AlInScY (#99)
functional: SevenNet-0 (machine-learned potential)
incompressibility: 62 GPa

BeRb3KP2 (#160)
functional: DFT (r2SCAN)
static k value: 8.1

BaZnBO3F (P-6)
functional: PBEsol+U
direction-averaged optical dielectric constant: 3.031
mean long-wavelength refractive index: 1.741
ne − no: -0.049

HgN2 (C2/m)
functional: AM05
computed minimum direct band gap: 1.047 eV

LiFe2IO6 (R3)
functional: HSE06+BSE
ground-state direct-exciton binding energy: 0.536 eV
photon energy of the first optically allowed exciton resonance: 2.627 eV
refractive index at λ = 589 nm from the Bethe–Salpeter equation: 2.810

Mg7In (Fm-3m)
functional: AM05
remark: without LO-TO splitting
ω_max(Γ): 272 cm⁻¹

ScTaP2 (P4/mmm)
functional: DFT-PBEsol
volume: 16.5 Å3/atom

CdCu2GeS3Se (#8)
functional: DFT (r2SCAN)
volume: 20.6 Å3/atom

Zr2HfGeO8 (#12)
functional: DFT-PBEsol
incompressibility: 214 GPa

AlAg4 (#65)
functional: PET-OMat-S (machine-learned potential)
minimum optical phonon frequency ω_min at the Γ point (imaginary modes negative): 62.90 cm⁻¹

FeTi4 (#87), under biaxial strain of +1.6% in the (001) plane
functional: MACE-MPA-0 (machine-learned potential)
volume: 15.6 Å3/atom

Ag5Sr (#216)
functional: OFR2
volume: 20.2 Å3/atom
experiment: Ag5Sr (P6/mmm): volume = 21.47 Å³/atom (diffraction)

InTlSr2Cl2Br4 (#6)
functional: hybrid DFT (HSE06)
computed Eg: 3.68 eV

chalcopyrite ZnGeAs2 (#122), under biaxial strain of +1.2% in the (001) plane
functional: PET-OMAD-S (machine-learned potential)
volume: 22.7 Å3/atom
experiment: unstrained ZnGeAs2 (I-42d): volume = 22.40 Å³/atom (diffraction)

Ta (Pm-3n)
functional: hybrid DFT (HSE06)
computed Eg: 0.00 eV
experiment: Ta (phase not stated): band gap = 0 eV (a metal, no gap)

Rb2NaInBr4 (P2/m)
functional: DFT (r2SCAN)
remark: without LO-TO splitting
ω_max(Γ): 124 cm⁻¹